Compound  Space group  Case  Theory  Remark  Calculated E_gap [eV]  expt.
CaCoAgGe2  F222  -  HSE06  -  0.00  -
monoclinic C2Nb2Ta  C2/m, no. 12  -  HSE12s  -  0.00  -
trigonal Be2Bi2KLi  P-3m1, no. 164  -  MN12-SX  -  0.92  -
trigonal MgS3Y2  P-3m1, no. 164  -  HSE06  -  0.00  -
tetragonal AlHgInSe4  I-4, no. 82  -  GW (G₀W₀@PBE)  -  1.77  -
SnSi3Ge6  Cm  -  SCAN  -  0.42  -
rhombohedral ordered Sc0.5Ga0.5N  R-3m, no. 166  +0.8% uniaxial strain along [11-20]  r2SCAN+rVV10  -  1.83  -
monoclinic ordered MgS0.6Se0.4  Cm, no. 8  -  PBEsol  -  2.72  -
hexagonal Al3Cu3Pt2  P-62m, no. 189  -  HSE12s  -  0.00  -
monoclinic Cu2Te3Zr  C2/m, no. 12  at 6 GPa  r2SCAN-L  -  0.00  -
monoclinic ordered Sr0.5Ca0.5I2  P2/m, no. 10  +2% biaxial strain in the (100) plane, other dimensions held  TASK  -  5.43  -
rhombohedral Cl6KRb2Sc  R-3, no. 148  -  r2SCAN  -  4.64  -
tetragonal ordered AgCl0.75Br0.25  I-42m, no. 121  -  MGGAC  -  1.88  -
CdGe3C2  P3m1  at 5 GPa  HISS  -  0.00  -
trigonal BaCu2GeS4  P3121, no. 152  at 2 GPa  r2SCAN  -  1.58  BaCu2GeS4 (P3121) at ambient pressure: band gap = 2.47 eV (powder)
SrAl2S4  I422  -  HSE06  -  4.95  -
Si3Ge7  R3m  -1% biaxial strain in the (0001) plane  r2SCAN+SOC  -  0.44  -
tetragonal GaHg2LiTe4  I-42m, no. 121  -  mBJ  -  1.14  -
orthorhombic MgSe2  Pnnm, no. 58  on the lattice of MgTe2  SCAN0  -  2.40  -
orthorhombic MoV  Cmmm, no. 65  -  PBEsol  -  0.00  -
hexagonal Ge2Mo3SiTa3  P-62m, no. 189  -  HSE12s  -  0.00  -
tetragonal AsLu2O8P  I-4m2, no. 119  -  B3PW91  -  6.52  -
tetragonal ordered Sc0.875In0.125N  I4/mmm, no. 139  -  HSE06  -  1.18  -
V3HfCN3  I4mm  -  PBEsol+DMFT  -  0.00  -
BiSb3SeTe5  Cm  -  HSE06  -  0.40  -
tetragonal GaInMgTe4  I-4, no. 82  -  M05-2X  -  4.28  -
RbCrF6  R-3  -  r2SCAN+SOC  -  0.42  -
orthorhombic BaSSeSn  Pmm2, no. 25  -  LDA  -  0.55  -
Zr3TeSe5  P31m  -  rVV10  doubtful: the gap is so narrow that the bands may be crossed or inverted  0.13  -
rhombohedral Mg4SSe2Te  R3m, no. 160  -  r2SCAN  -  2.10  -
Al3PAs2  P3m1  on the lattice of Al3PSb2  r2SCAN  -  1.47  -
monoclinic Ag3CuIn2  Pm, no. 6  +1.5% shear strain between [001] and [010]  HISS  -  0.00  -